We ran GW (G0W0 from PBEsol) on ordered Sc₀.₇₅Al₀.₂₅N (P6̄m2, hexagonal) and found that its calculated E_g is 2.26 eV. We ran DFT-r2SCAN on HfTi4N5 (I4/m) (+3% uniaxial strain along [001]) and found that its density of states N(E) averaged over approximately E_F ± 0.2 eV is 0.424 states/eV per atom, its strain energy per atom is 13.78 meV per atom and its uniaxial stress σ (positive in tension) is 14.59 GPa. When CoPd (Cmmm) (+1% uniaxial strain along [001]) is calculated with EAM (force field), the average volume per atom is 13.2 Å³/atom. We ran GFN1-xTB (tight binding) on zincblende Si₀.₅Ge₀.₅ (F4̄3m, cubic) (+1% uniaxial strain along [111]) (remark: without LO-TO splitting) and found that its highest-frequency Γ mode without LO–TO splitting is 331 1/cm. Measurements on Si0.5Ge0.5 (diamond-type random alloy, Fd-3m) find a highest zone-centre phonon of 490 cm⁻¹ (film, 300 K, Raman scattering). When PbCd₂ZnSe₄ (P3m1, trigonal) (at 1.5 GPa) is calculated with PET-OMAD-S (machine-learned potential), the average volume per atom is 27.8 Å³/atom. We ran DFT-r2SCAN on BaSiF₆ (barium hexafluorosilicate) (P2/m, monoclinic) and found that its E_form is -2.92 eV atom⁻¹. Measurements on BaSiF6 (R-3m) find a formation enthalpy of -2894 kJ/mol, or -3.749 eV/atom (298 K). We ran MACE-MPA-0 (machine-learned potential) on MgAuP (Pnma, orthorhombic) and found that its E_form is -0.30 eV atom⁻¹. We ran DFT-PBEsol on B1 silver fluoride (-0.5% biaxial strain in the (110) plane) and found that its average volume per atom is 14.5 Å³/atom. Experimentally, unstrained AgF (Fm-3m) has a volume of 14.89 Å³/atom (diffraction). We ran SCAN on Na₃GaF₆ (sodium hexafluorogallate) (Fm3̄m, cubic) (on the lattice of Na3InF6) (remark: doubtful) and found that its hole effective mass (harmonic mean over directions) is 3.981 m0. When Li2TaNbO6 (C2/m) is calculated with DFT (LDA), the unit-cell parameter a is 4.991 angstrom, the b-axis lattice constant is 9.523 angstrom, the c lattice constant is 9.863 angstrom, the mass density is 5.586 g/cc, the avg. NN distance r_NN is 1.968 angstrom and the cell angle beta (conventional cell) is 103.3 degrees. We ran PET-OMat-S (machine-learned potential) on RuNi2Si6 (P-3m1) (+1.6% biaxial strain in the (0001) plane) and found that its average volume per atom is 14.2 Å³/atom. We ran PET-MAD-S 1.6 (machine-learned potential) on HfWN (Cm, monoclinic) and found that its E_form is -0.86 eV atom⁻¹. When a free-standing 2D crystal of MoS₂ (molybdenum disulfide) (+2% uniaxial strain along a shortest lattice vector, other dimensions held) is calculated with DFT-HSE06, the electron affinity is 4.38 eV. When AlSb (aluminum antimonide) (F4̄3m, cubic) is calculated with DFT-PBEsol, the calculated E_g is 1.14 eV. In experiments on it, the band gap is 1.63 eV (300 K). When HfRu2N3 (P-3m1) is calculated with DFT-PBE, the density of states N(E) averaged over approximately E_F ± 0.2 eV is 0.674 states/eV per atom. We ran DFT-PBE on Cu (Fm-3m) and found that its density of states N(E) averaged over approximately E_F ± 0.2 eV is 0.301 states/eV per atom, its average Fermi velocity is 11.08 10⁵ m/s, its G_H is 48.19 GPa, its Young's modulus E in the Hill approximation is 129.2 GPa, its elastic constant C11 is 168.5 GPa and its elastic constant C12 is 118.6 GPa. As measured, it has a shear modulus of 48 GPa (polycrystal, 293 K), a Young's modulus of 130 GPa (soft), a C11 of 168.4 GPa (single crystal, 300 K) and a C12 of 122 GPa (fcc). We ran PBE+D3(BJ) on β-indium(III) selenide (R3̄m, rhombohedral) and found that its G_H is 21.18 GPa, its Young's modulus E in the Hill approximation is 53.91 GPa, its elastic constant C11 is 97.13 GPa, its elastic constant C12 is 35.46 GPa, its elastic constant C13 is 21.92 GPa and its elastic constant C33 is 41.21 GPa. We ran PET-OMat-S (machine-learned potential) on In₇P₅As₂ (Imm2, orthorhombic) (Imm2 order with 29% unlike pairs) and found that its G_H is 29.34 GPa and its Young's modulus E in the Hill approximation is 74.69 GPa. We ran rVV10 on ordered In₀.₇₅Al₀.₂₅As (R3m, rhombohedral) (+1.5% biaxial strain in the (0001) plane) and found that its calculated E_g is 0.00 eV. We ran PBE+D3(BJ) on TaMoS2Te2 (P-6m2) and found that its E_form is -0.72 eV atom⁻¹. We ran HSEsol on ordered Ba₀.₅Sr₀.₅O (R3̄m, rhombohedral) and found that its calculated lowest direct bandgap is 3.948 eV. We ran PBE+U on NiO (R-3m) and found that its maximum local spin moment is 1.764 μB. Experimentally, it has an ordered moment of 2 μB (rhombohedral, for Ni, neutron diffraction). We ran DFT-PBE on K2NiF4-type distrontium ruthenate (+2% uniaxial strain along [100]) and found that its c lattice constant is 12.87 angstrom, its mass density is 5.763 g/cc, its avg. NN distance r_NN is 2.129 angstrom, its d_min(Sr–first shell) is 2.448 angstrom, its longest Sr–neighbour distance in the first coordination sphere is 2.767 angstrom and its mean transverse strain ε_trans is -0.626 %. Experiment gives unstrained Sr2RuO4 (K2NiF4 type, I4/mmm) a = 3.875, c = 12.728 Å and a density of 5.911 g/cm³. When ordered Ba₀.₅Ca₀.₅TiO₃ (Pmm2, orthorhombic) (+3% uniaxial strain along [010]) is calculated with DFT-PBE, the average volume per atom is 12.9 Å³/atom. When InAlO₃ (P6₃/mmc, hexagonal) (-0.5% uniaxial strain along [0001]) is calculated with PBEsol0, the calculated lowest direct bandgap is 4.991 eV. We ran rev-vdW-DF2 on MgZnSc4O8 (F-43m) (+2.4% uniaxial strain along [001]) and found that its m_e* is 0.55 m0. We ran r²SCAN+rVV10 on ordered NaTa₀.₅Nb₀.₅O₃ (Amm2, orthorhombic) (+2.4% uniaxial strain along [010]) and found that its calculated E_g is 2.74 eV. When Ti2RuFe (P4/mmm) is calculated with DFT-r2SCAN, the average Fermi velocity is 4.450 10⁵ m/s. We ran DFT-PBEsol on Cs₂SnI₆ (cesium tin(IV) iodide) (Fm3̄m, cubic) (-1.5% biaxial strain in the (001) plane) (remark: without LO-TO splitting) and found that its highest-frequency Γ mode without LO–TO splitting is 160 1/cm. We ran CHGNet 0.3.0 (machine-learned potential) on cubic lead hafnate (Pm3̄m, cubic) and found that its average volume per atom is 14.3 Å³/atom. Measurements on PbHfO3 (Pbam) find a volume of 14.12 Å³/atom (diffraction). We ran PET-MAD-S 1.6 (machine-learned potential) on Rh3Cu3Al2 (R-3m) (at 4 GPa) and found that its average volume per atom is 12.9 Å³/atom. When ordered CdS₀.₄Se₀.₄Te₀.₂ (I4̄m2, tetragonal) is calculated with DFT-PBE, the average volume per atom is 29.4 Å³/atom.